First-principles data

With PET-OMat-S (machine-learned potential), we obtain for Hf3MoN2 (Cc) a formation energy from the elements of -1.10 eV atom⁻¹.

With LAK, we obtain for FePt2Ni9 (P4/mmm) a density of states N(E) averaged over approximately EF ± 0.4 eV of 0.784 states/eV per atom, a near-EF spin polarization of -66.50 % and a largest atomic spin magnetic moment of 3.180 Bohr magnetons.

Calculations on MoReSn2Te8 (P3m1) with rev-vdW-DF2 yield a formation energy from the elements of 0.03 eV atom⁻¹.

Calculations on SnSi5C2Ge4 (Cm) (+2.4% uniaxial strain along [100]) with PBEsol yield a density of states N(E) averaged over approximately EF ± 0.4 eV of 0.079 states/eV per atom.

Calculations on SrCaSn2O6 (Fm-3m) (at 7.5 GPa) with r2SCAN yield a lattice parameter a of 7.983 Å, a density ρ of 6.020 g/cm3, an average nearest-neighbor distance ⟨dNN⟩ of 2.161 Å, a shortest bond length from Ca to its first coordination sphere of 2.822 Å, a maximum first-shell bond length around calcium of 2.822 Å and a (V − V0)/V0 of -3.957 %.

With r2SCAN+D3(BJ), we obtain for Cu2InAlO4 (P-3m1) a Hill shear modulus of 52.44 GPa, a Young's modulus (Voigt–Reuss–Hill average) of 141.9 GPa, a C11 of 216.6 GPa, a C12 of 92.47 GPa and a C13 of 112.8 GPa.

With HSE06@PBE, we obtain for GeWO5 (I4mm) a theoretical minimum direct energy gap of 4.138 eV.

Calculations on InAlN2 (P3m1) with GW (G0W0@LDA) yield a theoretical minimum direct energy gap of 1.856 eV. In the lab, Al0.5In0.5N (alloy, wurtzite, P63mc) shows an optical gap of 2.56 eV (film, sputtered on sapphire, degenerate n-type 10^20-10^21 cm-3, Burstein-Moss shifted).

With PBE0@PBE, we obtain for Mg3CdF8 (Cmmm) a theoretical minimum direct energy gap of 8.279 eV.

Calculations on LiPdGa2 (Fm-3m) with AM05 yield a lowest zone-center optical phonon frequency (negative if imaginary) of 136.4 cm⁻¹.

With LAK, we obtain for LiGaO2 (P4/mmm) (+1.6% uniaxial strain along [001], other dimensions held) a theoretical minimum direct energy gap of 1.708 eV. Measurements on unstrained LiGaO2 (Pna21) find a band gap of 5.6 eV (powder, optical band gap).

Calculations on Al3InP4 (P-43m) (P-42m order) with PBE yield an energy relative to the P-43m ordering of -0.001 meV atom⁻¹.

Calculations on a 2D sheet of WHfTe4 with PBEsol yield a work function of 5.07 eV.

With AM05, we obtain for MnP-type WP (+2.25% biaxial strain in the (001) plane) a theoretical electronic band gap of 0.00 eV. Experimentally, unstrained WP (B31, Pnma) has a band gap of 0 eV (a metal, no gap).

Calculations on Pt3NiGe2Si2 (Pm) (-0.8% biaxial strain in the (010) plane) with vdW-DF-cx yield a mean atomic volume of 15.1 Å³/atom.

With LDA, we obtain for TiAl3N4 (P-43m) a density of states N(E) averaged over approximately EF ± 0.2 eV of 0.474 states/eV per atom, a Hill shear modulus of 96.15 GPa, a Young's modulus (Voigt–Reuss–Hill average) of 248.7 GPa, a C11 of 281.3 GPa, a C12 of 160.4 GPa and a C44 of 131.3 GPa.

Calculations on rock-salt TiN (Fm-3m) (at 3 GPa) with PBEsol yield a N(EF) of 0.406 states/eV per atom and a Fermi velocity averaged over the Fermi surface of 7.375 10⁵ m/s.

Calculations on YGa2AlN4 (Pm) with PBE yield an average nearest-neighbor distance at the 4-coordinate Y site of 2.208 Å.

With revTPSS, we obtain for Y3Ni6Si2 (Im-3m) (remark: doubtful: the average over energy may be far from the value at the Fermi level itself, and can even change the other way) a density of states N(E) averaged over approximately EF ± 0.4 eV of 0.756 states/eV per atom.

Calculations on K3RbSeTe4 (Ima2) with MACE-MPA-0 (machine-learned potential) yield a highest Γ-point phonon frequency of the simulation cell of 146.0 cm⁻¹ and an energy relative to the R3m ordering of -1.377 meV atom⁻¹.

With PBE, we obtain for AlGa5N6 (P31m) a formation energy from the elements of -0.62 eV atom⁻¹.

With PBEsol, we obtain for Ag2PbGeS4 (Ama2) a density of states N(E) averaged over approximately EF ± 0.4 eV of 0.135 states/eV per atom and an energy relative to the I-4 ordering of 65.21 meV atom⁻¹.

With optB86b-vdW, we obtain for TaNb3N4 (P-6m2) a mean atomic volume of 11.0 Å³/atom.

With LDA (VWN), we obtain for FeNiB (Fmmm) (+3% uniaxial strain along [001]) a density of states N(E) averaged over approximately EF ± 0.2 eV of 0.889 states/eV per atom, a near-EF spin polarization of -8.99 % and a largest atomic spin magnetic moment of 1.293 Bohr magnetons.